First-principles data

Task: estimate the DFT-LDA result for NiSi₂ [Fm-3m, #225] (uniaxial strain ∥ [001]: -2.4%).
Answer: V/N 13 Å3/atom
In the lab, unstrained NiSi2 (Fm-3m) shows a volume of 13.17 Å³/atom (diffraction).

Q: What does DFT (PBE) give for Pt4AlTlP3I3 [P3m1] (-4.5% uniaxial strain along [0001], other dimensions held)?
A: The D(E) averaged from about 0.4 eV below to about 0.4 eV above E_F is 0.408 states/eV per atom.

Q: What does DFT (PBE) give for Ca2Bi2O5 [P21/c]?
A: The formation energy from the elements is -2.0 eV/atom.

Task: estimate the rev-vdW-DF2 result for Re₂S₃Se [Pm, #6].
Answer: calculated electronic band gap 0.0 eV

Task: estimate the mBJ result for InGaAlP₃ [Cm, #8].
Answer: calculated E_g^dir 1.911 eV

Q: What does PBE+D3(BJ) give for W₃MoS₈ [Imm2, #44] (uniaxial strain ∥ [100]: -1.5%)?
A: The strain energy E_s is 3.119 meV/atom and the uniaxial stress (tension positive) is -3.760 GPa.

Task: estimate the EAM (force field) result for FeAuNi₂ [R-3m, #166].
Answer: Voigt–Reuss–Hill shear modulus 35.17 GPa, VRH-averaged elastic modulus E 96.95 GPa, elastic stiffness constant C11 190.2 GPa, elastic stiffness constant C12 106.8 GPa, elastic stiffness constant C13 94.70 GPa and elastic stiffness constant C33 222.8 GPa

Task: estimate the DFT (PBEsol) result for NaCuO [I4/mmm, #139].
Answer: mass density 3.794 g/cm³, mean nearest-neighbour (NN) spacing 2.003 Å, unit-cell edge length a 8.749 Å, c-axis lattice parameter 4.690 Å and mean Na-site bond distance (CN = 4) 2.360 Å
In experiments on it, a = 8.87, c = 4.67 Å (diffraction).

Task: estimate the DFT-LDA result for Si3C [P-4m2] (+2.4% biaxial strain in the (001) plane).
Answer: softest optical mode frequency at q = 0 (negative if unstable) 193.5 1/cm

Q: What does r2SCAN meta-GGA give for Li₂Mn₃GaO₈ [R-3m, #166] (P = 8 GPa)?
A: The V/N is 9 Å3/atom.

Q: What does DFT (PBE) give for Cd₅S₄Se [R3m, #160] (P = 4 GPa)?
A: The calculated E_g^dir is 0.801 eV.

Q: What does DFT-LDA give for ZnO [P42/mnm]?
A: The calculated E_g^dir is 0.725 eV.
In experiments on ZnO (P63mc), the band gap is 3.2 eV (300 K).

Task: estimate the r2SCAN meta-GGA result for rock-salt AlAs [Fm-3m].
Answer: D(E) averaged from about 0.2 eV below to about 0.2 eV above E_F 0.352 states/eV per atom, average Fermi velocity 7.249 10⁵ m/s, Voigt–Reuss–Hill shear modulus 42.80 GPa, VRH-averaged elastic modulus E 110.9 GPa, energy difference ΔE with respect to the wurtzite phase 359.9 meV/atom and Poisson's ratio (Voigt–Reuss–Hill average) 0.295
When AlAs (F-43m) is measured, the shear modulus is 42.4 GPa and the Young's modulus is 116 GPa. When AlAs (zincblende, F-43m) is measured, the Poisson's ratio is 0.26.

Task: estimate the DFT (PBE) result for TaNbO₅ [Immm, #71] (P = 3 GPa).
Answer: calculated E_g^dir 2.102 eV

Q: What does DFT (PBEsol) give for HgZnSSe [R3m] (remark: without LO-TO splitting)?
A: The highest optical phonon frequency at Γ is 294 1/cm.

Q: What does DFT (PBEsol) give for Si₆Ge₅Sn [P3m1, #156] (uniaxial strain ∥ [0001]: -2%)?
A: The D(E) averaged from about 0.4 eV below to about 0.4 eV above E_F is 0.078 states/eV per atom, the strain energy E_s is 4.199 meV/atom and the uniaxial stress (tension positive) is -3.000 GPa.

Q: What does rev-vdW-DF2 give for ScGe₂SbTe₅ [P3m1, #156] (biaxially strained by -2% in the (0001) plane)?
A: The unit-cell edge length a is 4.130 Å, the c-axis lattice parameter is 17.34 Å, the mass density is 6.161 g/cm³, the mean nearest-neighbour (NN) spacing is 2.911 Å, the shortest Sb–neighbor distance in the first coordination shell is 2.956 Å and the longest center-to-vertex distance in the Sb coordination polyhedron is 3.254 Å.

Q: What does DFT (PBE) give for VNbTe₅ [Amm2, #38]?
A: The V/N is 35 Å3/atom.

Q: What does DFT-LDA give for YInO₃ [R32, #155] (remark: without LO-TO splitting)?
A: The highest optical phonon frequency at Γ is 593 1/cm.
Experimentally, YInO3 (P63cm) has a highest zone-centre phonon of 611 cm⁻¹ (powder, 295 K, Raman).

Task: estimate the r2SCAN+D4 result for MgS [P6₃mc, #186] (biaxially strained by +3% in the (0001) plane).
Answer: calculated electronic band gap 3.7 eV

Task: estimate the DFT (PBEsol) result for Cs₂CuNbSe₄ [Fddd, #70] (uniaxial strain ∥ [001]: +4.5%).
Answer: unit-cell edge length a 5.722 Å, b-axis lattice constant 14.22 Å, c-axis lattice parameter 26.30 Å, mass density 4.582 g/cm³, mean nearest-neighbour (NN) spacing 2.717 Å and shortest Se–neighbor distance in the first coordination shell 2.410 Å
In experiments on Cs2CuNbSe4 (Fddd), a = 5.804, b = 14.486, c = 25.418 Å (293 K, diffraction, on the paper's own axes).

Q: What does DFT (PBEsol) give for CdMgSe₂ [P3m1, #156] (remark: without LO-TO splitting)?
A: The highest optical phonon frequency at Γ is 270 1/cm.

Task: estimate the vdW-DF-cx result for YScIn2N4 [Cm] (+1.5% shear strain between [001] and [010]).
Answer: electron effective mass m* 0.15 m_0

Task: estimate the SevenNet-0 (machine-learned potential) result for MnCoPtNi [Pmmm, #47] (biaxially strained by -1.5% in the (001) plane).
Answer: strain energy E_s 2.206 meV/atom and half-trace of the in-plane stress tensor (compression negative) -2.026 GPa